Calculations on Nb3Co8Pt (P3m1) (at 6 GPa) with r2SCAN yield an a of 4.709 angstrom, a unit-cell edge length c of 7.738 angstrom, a ρ of 10.56 g/cc, an average nearest-neighbour interatomic distance of 2.462 angstrom, a smallest first-neighbour distance of platinum of 2.738 angstrom and a distance from Pt to its farthest first-shell neighbor of 2.860 angstrom.
With r2SCAN, we obtain for cobalt digermanide (No. 64) (+2% [100] uniaxial strain) an a of 11.00 angstrom, a lattice parameter b of 5.570 angstrom, a unit-cell edge length c of 5.576 angstrom, a ρ of 7.937 g/cc, an average nearest-neighbour interatomic distance of 2.453 angstrom and a smallest first-neighbour distance of cobalt of 2.450 angstrom. Experiment gives unstrained CoGe2 (face-centered orthorhombic) a density of 7.5 g/cm³.
With PBEsol, we obtain for PuGe3 (No. 123) an a of 4.194 angstrom, a unit-cell edge length c of 4.130 angstrom, a ρ of 10.56 g/cc and an average nearest-neighbour interatomic distance of 2.943 angstrom. Experiment gives PuGe3 (AuCu3 type, Pm-3m) a density of 10.07 g/cm³ (X-ray).
With r²SCAN+D3(BJ), we obtain for ZrTaSTe3 (P3m1) (+3% biaxial strain in the (0001) plane) an a of 3.845 angstrom, a unit-cell edge length c of 13.00 angstrom, a ρ of 6.856 g/cc, an average nearest-neighbour interatomic distance of 2.761 angstrom, a smallest first-neighbour distance of tellurium of 2.843 angstrom and a distance from Te to its farthest first-shell neighbor of 2.881 angstrom.
With PBEsol, we obtain for Co5GaC2 (No. 71) (+0.5% biaxial strain parallel to (001)) an a of 2.834 angstrom, a lattice parameter b of 4.976 angstrom, a unit-cell edge length c of 10.63 angstrom, a ρ of 8.602 g/cc, an average nearest-neighbour interatomic distance of 2.012 angstrom and a smallest first-neighbour distance of carbon of 1.913 angstrom.
With r2SCAN, we obtain for fcc palladium an a of 3.914 angstrom, a ρ of 11.79 g/cc, an average nearest-neighbour interatomic distance of 2.768 angstrom, a smallest first-neighbour distance of palladium of 2.768 angstrom and a distance from Pd to its farthest first-shell neighbor of 2.768 angstrom. In experiments on it, a = 3.89 Å (cubic) and the density is 12 g/cm³ (cubic, 293 K).
Calculations on B2PAs (No. 122) with HSE06 yield an a of 4.643 angstrom, a unit-cell edge length c of 9.274 angstrom, a ρ of 4.236 g/cc and an average nearest-neighbour interatomic distance of 1.986 angstrom.
With r2SCAN, we obtain for Y6Ir3CoNi2Zn3 (No. 44) (-1.5% [001] uniaxial strain) an a of 8.277 angstrom, a lattice parameter b of 12.56 angstrom, a unit-cell edge length c of 5.502 angstrom, a ρ of 8.606 g/cc, an average nearest-neighbour interatomic distance of 2.623 angstrom and a smallest first-neighbour distance of yttrium of 2.822 angstrom.
With HSE06, we obtain for RbOsBr6 (No. 166) (at a pressure of 1 GPa) an a of 7.087 angstrom, a unit-cell edge length c of 19.23 angstrom, a ρ of 4.498 g/cc, an average nearest-neighbour interatomic distance of 2.640 angstrom and an average distance from the Rb site to its 12 nearest neighbors of 3.970 angstrom.
With HSE06+D3, we obtain for bromine pentafluoride (No. 36) (remark: doubtful: two programs disagree under rev-vdW-DF2) an a of 6.449 angstrom and a lattice parameter b of 7.339 angstrom.
Calculations on C5H13Cl3N2Zn (No. 4) (at a pressure of 8 GPa) with HSE06+D3 yield an a of 6.095 angstrom, a lattice parameter b of 7.421 angstrom, a unit-cell edge length c of 9.198 angstrom, a ρ of 2.247 g/cc, an average nearest-neighbour interatomic distance of 1.231 angstrom and a smallest first-neighbour distance of nitrogen of 1.019 angstrom. In experiments on C5H13Cl3N2Zn (P21), a = 7.038, b = 8.117, c = 9.754 Å (293 K, X-ray diffraction, on the paper's own axes).
With r²SCAN+D3(BJ), we obtain for C3H6NSb (No. 15) (at a pressure of 2 GPa) an a of 10.47 angstrom, a lattice parameter b of 5.981 angstrom, a unit-cell edge length c of 15.32 angstrom, a ρ of 2.624 g/cc, an average nearest-neighbour interatomic distance of 1.194 angstrom and a smallest first-neighbour distance of hydrogen of 1.084 angstrom. In experiments on C3H6NSb (C2/c), a = 11.313, b = 6.175, c = 16.701 Å (single crystal, 173 K, single-crystal X-ray diffraction, on the paper's own axes).